Simulation summary

double perovskite Cs₂TlAgBr₆; revPBE; heat of formation -1.01 eV per atom
cubic hafnium(IV) nitride [I4̄3d, No. 220]; MS2; heat of formation -1.64 eV per atom
orthorhombic IrGe [Pnma, No. 62]; vdW-DF2; heat of formation -0.19 eV per atom [measured: formation enthalpy -66.2 kJ/mol (by direct synthesis calorimetry)]
MoPt2-type VPt₂ [Immm, No. 71]; HSEsol; heat of formation -0.71 eV per atom [measured: formation enthalpy -111.6 kJ/mol (direct synthesis calorimetry at 1473 K)]
monoclinic BGSe [Pc, No. 7]; vdW-DF2; heat of formation -0.87 eV per atom
Heusler-type trimanganese silicide; MS2; heat of formation -0.34 eV per atom [measured: formation enthalpy -103 kJ/mol, or -0.268 eV/atom (298 K)]
hexagonal LaBr3 [P63/m]; r²SCAN0; heat of formation -2.45 eV per atom [measured: formation enthalpy -208 kcal/mol (298 K)]
orthorhombic aluminum tungstate; r²SCAN0; heat of formation -2.55 eV per atom
wolframite-type manganese molybdate; BLYP; heat of formation -1.99 eV per atom [measured: MnMoO4 (C2/m): formation enthalpy -284.8 kcal/mol (298 K, solution calorimetry)]
orthorhombic CsHoZnTe₃ [Cmcm, No. 63]; PBE+D3; heat of formation -1.07 eV per atom
tetragonal yttrium nickel borocarbide [I4/mmm, No. 139]; BEEF-vdW; heat of formation -0.50 eV per atom
cubic Cr₃Ir [Pm3̄n, No. 223]; r²SCANh; heat of formation 0.05 eV per atom
Sc5Ga3 [P63/mcm]; LAK; heat of formation -0.54 eV per atom [measured: formation enthalpy -475.2 kJ/mol (powder, 298 K, direct synthesis calorimetry)]
monoclinic Hg₃Se₂Br₂ [C2/m, No. 12]; DFT-HSE06; heat of formation -0.48 eV per atom
orthorhombic strontium indate [Pnma, No. 62]; MS2; heat of formation -2.00 eV per atom
zinc-blende mercury telluride; DFT (LDA); heat of formation -0.13 eV per atom [measured: formation enthalpy -33.9 kJ/mol (298 K)]